First-principles data

Experiment gives unstrained Co3Si (phase not stated) a band gap of 0 eV (metallic, no gap). We ran HSE on Co3Si (space group P63/mmc) (+2% uniaxial strain along [0001]) and found that its theoretical band gap is 0.0 eV. We ran rev-vdW-DF2 on MnPt2Se6 (space group C2/m) (spins alternating (001) planes) and found that its magnetic moment is 0.0 μB per atom. We ran GGA-PBEsol on GaAsO$_{4}$ (space group P2$_{1}$/c) and found that its bulk modulus is 205 GPa. When CrPt$_{6}$As (space group P4/mmm) is calculated with rSCAN, the density of states within about 0.2 eV of the Fermi level is 0.961 states/eV per atom, the spin polarisation near the Fermi level is 37.59 % and the largest spin moment on one atom is 3.089 μB. When Y$_{6}$N$_{5}$F (space group C2/m) ((001)-plane biaxial strain: +2%, cell clamped out of plane) is calculated with r²SCAN, the mean distance to the nearest neighbour is 2.390 Å, the shortest distance from N to its first shell of neighbours is 2.335 Å and the longest distance from N to its first shell of neighbours is 2.522 Å. When Y2TeS (space group R3m) is calculated with HSE03, the lowest optical phonon at the zone centre (negative if imaginary) is 125.2 cm⁻¹. We ran SevenNet-0 (machine-learned potential) on TaMoCN (space group R-3m) and found that its volume is 11 Å³ per atom. In experiments on NbSe2 (P-6m2), the volume is 21.56 Å³/atom (diffraction). We ran GFN1-xTB (tight binding) on NbSe$_{2}$ (space group P6$_{3}$/mmc) and found that its volume is 17 Å³ per atom.